Simulation summary

## trigonal MgCd₅S₃Se₃ in P3m1, no. 156
DFT-r2SCAN results
mean electron effective mass: 0.14 m_e

## tetragonal MgSnO₂ in P4/nmm, no. 129
rVV10 results
mean electron effective mass: 0.43 m_e

## orthorhombic CoFe in Imma, no. 74
DFT-PBEsol results
remark: doubtful: it includes the strain energy of another functional's geometry
formation energy: 0.09 eV/atom

## tetragonal SrCaBr₄ in P4/nmm, no. 129, keeping the SrPbBr₄ lattice
HSE06@PBE results
calculated smallest direct gap: 4.216 eV

## rock salt titanium nitride in Fm-3m, no. 225
revTPSS results
density of states within about 0.2 eV of the Fermi level: 0.413 states/eV per atom
mean Fermi velocity: 7.208 10⁵ m/s

## tetragonal ZnSnO₂ in P4mm, no. 99
r2SCAN+D3(BJ) results
calculated smallest direct gap: 2.217 eV

## Ag5CuSn2 in Pmm2, +6.75% shear strain between [010] and [100]
optB88-vdW results
density of states within about 0.2 eV of the Fermi level: 0.293 states/eV per atom

## gallium(II) sulfide, two-dimensional crystal, -0.5% in-plane uniaxial strain perpendicular to the shortest lattice vector
DFT-PBE results
energy relative to the unstrained cell: 0.221 meV/atom
uniaxial stress, positive in tension: -0.367 N/m

## titanium dibromide, two-dimensional crystal, uniaxial Δa/a0 = +1.2%, with a the shortest lattice vector
DFT-r2SCAN results
lattice constant a: 3.469 Å
lattice constant b: 6.190 Å
mean distance to the nearest neighbour: 2.601 Å
height between the outermost atoms: 3.775 Å
shortest distance from Br to its first shell of neighbours: 2.576 Å
longest distance from Br to its first shell of neighbours: 2.847 Å

## hexagonal Nb₅P₆ in P6₃/mcm, no. 193, +1.5% (0001) biaxial strain
rVV10 results
density of states within about 0.4 eV of the Fermi level: 0.533 states/eV per atom
energy relative to the unstrained cell: 4.806 meV/atom
mean in-plane stress, positive in tension: 2.995 GPa

## monoclinic WMoP₃Bi in Cm, no. 8
DFT-PBEsol results
volume: 16.6 Å³/atom

## FeScO3 in R32
DFT-PBE results
remark: not the ground state
largest spin moment on one atom: 4.021 μB
experimental value: FeScO3 (R3c): ordered moment = 3.71 μB (for Fe, 5 K, neutron powder diffraction)

## PbFCl-type zirconium oxysulfide, +0.75% (001) biaxial strain
DFT (LDA) results
calculated smallest direct gap: 0.676 eV

## trigonal MgHgZnS₃ in P3m1, no. 156, -0.8% (0001) biaxial strain
DFT (LDA) results
energy relative to the unstrained cell: 1.077 meV/atom
mean in-plane stress, positive in tension: -0.874 GPa

## orthorhombic BiGaTe₂H₂ in Pmm2, no. 25
DFT-PBE results
volume: 23.5 Å³/atom

## cubic Sc₃AlGe in Pm-3m, no. 221
DFT-r2SCAN results
bulk modulus: 64 GPa